LaCuNb2O7Cl (P4/mmm): calculated and measured properties

Lattice constant a: calculated: DFT (r2SCAN) 3.863 Å | experiment: 3.879 Å (tetragonal layered perovskite, powder); 3.88 Å (tetragonal, neutron powder diffraction); 3.884 Å (powder, neutron diffraction)
Lattice constant c: calculated: DFT (r2SCAN) 11.77 Å | experiment: 11.728 Å (tetragonal layered perovskite, powder)